DFT results

crystal, symmetry, theory, remark, result, observed
Fe3MnSi8, "P4/mmm, tetragonal", r²SCAN, the magnetic order is undecided, largest atomic magnetic moment 0.73 μ_B; saturation magnetic polarisation Js 0.10 T; unsigned degree of spin polarisation at EF 9 %; ferromagnetic stabilization energy relative to the lowest competing magnetic order 7 meV per magnetic atom, -
Ga24PdCo11, "I4/mmm, tetragonal", r²SCAN, -, largest atomic magnetic moment 0.45 μ_B; saturation magnetic polarisation Js 0.02 T; unsigned degree of spin polarisation at EF 10 %; ferromagnetic stabilization energy relative to the lowest competing magnetic order 5 meV per magnetic atom, -
CoMnAs, "Pnma, orthorhombic", r²SCAN, -, largest atomic magnetic moment 3.69 μ_B; saturation magnetic polarisation Js 0.90 T; unsigned degree of spin polarisation at EF 7 %; ferromagnetic stabilization energy relative to the lowest competing magnetic order 30 meV per magnetic atom, -
Mn3Mo3B4, "Amm2, orthorhombic", r²SCAN, the magnetic order is undecided, largest atomic magnetic moment 2.48 μ_B; saturation magnetic polarisation Js 0.00 T; unsigned degree of spin polarisation at EF 0.00 %; ferromagnetic stabilization energy relative to the lowest competing magnetic order -1 meV per magnetic atom, -
Tc2FeGe5, P-4n2, r²SCAN, -, largest atomic magnetic moment 1.48 μ_B; saturation magnetic polarisation Js 0.00 T, -
PrEuPd4, F-43m, r²SCAN, 4f moments left out, largest atomic magnetic moment 6.83 μ_B; saturation magnetic polarisation Js 0.71 T; unsigned degree of spin polarisation at EF 0.00 %; ferromagnetic stabilization energy relative to the lowest competing magnetic order 4 meV per magnetic atom, -
ordered CaLaFeSn0.875Ge0.125O6, "P1, triclinic", r2SCAN+U, -, largest atomic magnetic moment 4.02 μ_B; saturation magnetic polarisation Js 0.00 T; ferromagnetic stabilization energy relative to the lowest competing magnetic order -21 meV per magnetic atom, -
MnAsSe3, C2/m, r2SCAN+rVV10, -, largest atomic magnetic moment 4.38 μ_B; saturation magnetic polarisation Js 0.00 T; ferromagnetic stabilization energy relative to the lowest competing magnetic order -41 meV per magnetic atom, -
Ni47VGe16, "I4/mmm, tetragonal", GGA-PBEsol, -, largest atomic magnetic moment 0.55 μ_B; saturation magnetic polarisation Js 0.00 T; unsigned degree of spin polarisation at EF 0.00 %; ferromagnetic stabilization energy relative to the lowest competing magnetic order -10 meV per magnetic atom, -
Tl2Ir2O7, Fd-3m, r²SCAN, -, largest atomic magnetic moment 0.45 μ_B; saturation magnetic polarisation Js 0.17 T; unsigned degree of spin polarisation at EF 97 %; ferromagnetic stabilization energy relative to the lowest competing magnetic order 7 meV per magnetic atom, -
copper oxoselenite-II, -, r²SCAN, -, largest atomic magnetic moment 0.64 μ_B; saturation magnetic polarisation Js 0.00 T; ferromagnetic stabilization energy relative to the lowest competing magnetic order -12 meV per magnetic atom, "Cu2O(SeO3) (P213): net moment 0.143 μB/atom (at 2 K, by SQUID magnetometry, on a single crystal); Cu2O(SeO3) (cubic chiral, P213): ordered moment 0.92 μB (for Cu, 20 K, neutron powder diffraction)"
BaGd2Se6, Immm, r²SCAN, -, largest atomic magnetic moment 6.99 μ_B; saturation magnetic polarisation Js 0.00 T; ferromagnetic stabilization energy relative to the lowest competing magnetic order -2 meV per magnetic atom, -
CuSr8Ba7O16, "C2/m, monoclinic", r2SCAN0, the magnetic order is undecided, largest atomic magnetic moment 0.75 μ_B; saturation magnetic polarisation Js 0.02 T; ferromagnetic stabilization energy relative to the lowest competing magnetic order 0.0 meV per magnetic atom, -
Bi16MnMg7Ca16, "P1, triclinic", r2SCAN+rVV10, the magnetic order is undecided, largest atomic magnetic moment 4.34 μ_B; saturation magnetic polarisation Js 0.00 T; ferromagnetic stabilization energy relative to the lowest competing magnetic order -1 meV per magnetic atom, -
TiAg3La2Ca3F18, "P1, triclinic", PBE0, -, largest atomic magnetic moment 0.77 μ_B; saturation magnetic polarisation Js 0.03 T; ferromagnetic stabilization energy relative to the lowest competing magnetic order 0.0 meV per magnetic atom, -
ErEuTe2, "R-3m, rhombohedral", r2SCAN+rVV10, 4f moments left out; the magnetic order is undecided, largest atomic magnetic moment 6.90 μ_B; saturation magnetic polarisation Js 0.00 T; unsigned degree of spin polarisation at EF 0.00 %; ferromagnetic stabilization energy relative to the lowest competing magnetic order -2 meV per magnetic atom, -